1. C₄GePb₅ [P3m1]: rVV10 volume 22.3 Å³/atom
2. Cs2PbSiO4 [P-3m1]: PW91 volume 17.8 Å³/atom
3. BGaP₂ [R3m], (0001) biaxial strain, ε = +1.6%: PBE+D3 volume 16.3 Å³/atom
4. GeHfN₈Si₄ [I4̄]: GGA-PBE volume 11.0 Å³/atom
5. Cd2Zn8S8TeSe [Pm], -1.5% uniaxial strain along [100]: PET-OMat-S (machine-learned potential) volume 22.4 Å³/atom
6. AuCl [P63mc]: PET-MAD-S 1.6+D3(BJ) (machine-learned potential) volume 21.5 Å³/atom
7. CoFe₂Ni [Cm], P = 5 GPa: GGA-PBE volume 11.1 Å³/atom
8. Ba₂O₆RuTi [Fm3̄m], starting from the I4/m structure: GGA-PBE volume 13.1 Å³/atom
9. In2GaAlSe6 [P-6m2]: TPSS volume 25.1 Å³/atom
10. Co₂Fe₃Pt₃ [P4̄m2]: PET-OMat-S (machine-learned potential) volume 13.2 Å³/atom
11. S₄WZr [P6̄m2]: GFN1-xTB (tight binding) (remark: doubtful: it relaxed to a cell whose proportions differ from the given one's by over 8%) volume 19.0 Å³/atom
12. GeNiPtSi [P2₁/m]: GGA-PBE volume 14.6 Å³/atom
13. niobium phosphide [P6₃mc]: GGA-PBE volume 19.7 Å³/atom
14. wurtzite zinc selenide: GGA-PBEsol volume 22.8 Å³/atom [experiment: volume = 22.39 Å³/atom (diffraction)]
15. C₄Nb₃Ta₃ [P3m1]: r2SCAN meta-GGA volume 13.3 Å³/atom
16. zinc-blende HfC [F-43m]: DFT-LDA volume 15.3 Å³/atom
17. AgMo₇ [C2/m]: EAM (force field) volume 16.0 Å³/atom
18. PtPdSe4 [P21/c], +1% uniaxial strain along [001]: rev-vdW-DF2 volume 22.3 Å³/atom
19. molybdenum trioxide-II [P2₁/m]: DFT-LDA volume 11.9 Å³/atom [experiment: MoO3 (Pnma): volume = 12.69 Å³/atom (diffraction)]
20. O₅VW [Pmn2₁]: GGA-PBEsol volume 12.6 Å³/atom
21. RhSn [P2₁3]: r2SCAN meta-GGA volume 17.2 Å³/atom [experiment: volume = 16.92 Å³/atom (diffraction)]
22. Ge₃Sn [R3m], -3% [112̄0] uniaxial strain: GFN1-xTB (tight binding) volume 25.9 Å³/atom
23. Ga2AlAsSb2 [Imm2]: SevenNet-0 (machine-learned potential) volume 27.8 Å³/atom
24. zinc sulfide [P6₃/mmc]: MACE-MPA-0+D3(BJ) (machine-learned potential) volume 16.0 Å³/atom [experiment: ZnS (8-layer polytype, P63mc): volume = 19.71 Å³/atom (diffraction)]
25. Co₂NbSi₂Ti [P2₁/m]: PET-OMat-S (machine-learned potential) volume 13.3 Å³/atom
26. AlLaO₆PbZr [F4̄3m]: DFT-LDA volume 12.0 Å³/atom
27. AlInN₃Y [P3m1]: GGA-PBEsol volume 11.7 Å³/atom
28. AsO₆PbSb [P3̄1c], (0001) biaxial strain, ε = -2.4%: MACE-MPA-0 (machine-learned potential) volume 13.9 Å³/atom
29. Pb2ZrTiO6 [P4mm], -3% uniaxial strain along [001]: GGA-PBE volume 14.0 Å³/atom
30. matlockite-type BaClF, -0.5% [110] uniaxial strain: PET-OMAD-S (machine-learned potential) volume 22.6 Å³/atom [experiment: unstrained BaClF (P4/nmm): volume = 23.56 Å³/atom (diffraction)]
31. CdTe₂Zn [P3m1], (0001) biaxial strain, ε = +3%: PET-OMAD-S (machine-learned potential) volume 32.3 Å³/atom
32. AsGaInP [Pmm2]: GGA-PBE volume 25.0 Å³/atom